Simulation summary

* InPGe (P6₃/mmc, no. 194): PBE+D3 calculated band-gap energy 0.0 eV
* Ba₂ZrTiO₆ (P4/mmm, no. 123), under uniaxial strain of +2% in the [110] direction: B3LYP calculated band-gap energy 3.6 eV [experimental value: unstrained Ba2ZrTiO6 (alloy, Pm-3m): band gap 3.3 eV (diffuse reflectance)]
* marcasite FeS₂: GW (G0W0 from PBE) calculated band-gap energy 0.9 eV
* Mg₂Bi (P6/mmm, no. 191): r²SCAN calculated band-gap energy 0.0 eV
* Ge₂SSe (R3̄m, no. 166): PBE0 (remark: doubtful: the step to a band edge, which was taken from another method's bands, may not hold here) calculated band-gap energy 0.0 eV [experimental value: Ge2SSe (alloy, Pnma): band gap 1.28 eV (optical absorption)]
* Mo₂S₃Te (P3m1, no. 156), under uniaxial strain of -1% in the [112̄0] direction: GLLB-SC calculated band-gap energy 0.4 eV
* In₃B₃Sb₅As (P3m1, no. 156): HSE calculated band-gap energy 0.0 eV
* Ta₅TiC₆ (C2/m, no. 12), +3% (001) biaxial strain: GGA-PBEsol calculated band-gap energy 0.0 eV
* Ga₈Se₇S (Cm, no. 8), +2.25% [100]/[010] shear strain: vdW-DF calculated band-gap energy 1.0 eV
* In8Te4Se3S (P3m1): r²SCAN+rVV10 calculated band-gap energy 0.4 eV
* TaTi₃Si₄ (Pmmm, no. 47): optB88-vdW calculated band-gap energy 0.0 eV
* NaLiTa₂O₆ (R32, no. 155): HSE06@PBE calculated band-gap energy 4.9 eV
* LaB6 (Pm-3m): LAK calculated band-gap energy 0.0 eV
* PdPb₂ (I4/mcm, no. 140), under uniaxial strain of -1.5% in the [001] direction: GGA-PBE calculated band-gap energy 0.0 eV [experimental value: unstrained PdPb2 (C16, I4/mcm): band gap 0 eV (a metal, no gap)]
* 2H-CuAlO₂: GW (G0W0 from PBEsol) calculated band-gap energy 3.2 eV
* ScAlN₂ (P3m1, no. 156): r²SCAN calculated band-gap energy 3.6 eV